r2SCAN predicts that the (331) surface of Co7Al (Fm-3m) has a surface energy σ of 2.6 J/m2.
r2SCAN predicts that indium telluride (InTe2) (#164) has a bulk elastic modulus of 47 GPa.
r2SCAN gives corundum-type Mg4O9Ta2 (#165) a contribution of {0001} to the surface area of the equilibrium crystal shape (ECS) of 15.8 %.
HSE06 with spin-orbit coupling predicts that Cu2GaInSe2Te2 (#5) has a calculated band gap Eg of 0.8 eV.
RPBE predicts that the Li-Ag-In compound LiAg3In (#166) (slab: large) (remark: −0.88 eV on another face) has a *OH adsorption energy ΔE from RPBE of -1.27 eV.
PBEsol predicts that the Ca-Hf-Ir compound CaHfIr2 (#123) has a shear modulus G of 65 GPa and a Young's modulus of elasticity of 168 GPa.
r2SCAN+rVV10 predicts that rubidium selenide (Rb2Se3) (#36) has a V/N of 33 A^3/atom. When it is measured, the volume is 34.02 Å³/atom (diffraction).
r2SCAN gives stannite-type silver zinc tin sulfide a calculated minimum direct band gap of 0.67 eV.